First-principles data

| formula | space group | theory | result | observed |
|---|---|---|---|---|
| tetragonal BaMn$_2$P$_2$ | I4/mmm, #139 | r2SCAN+D3 | spin moment at the Mn site 3.66 μB | ordered moment = 4.2 μB (ThCr2Si2-type tetragonal, powder, for Mn, neutron diffraction) |
| Be2SiO4 | R-3 | rVV10 | cell volume per atom 9.1 Å^3/atom | volume = 8.85 Å³/atom (diffraction) |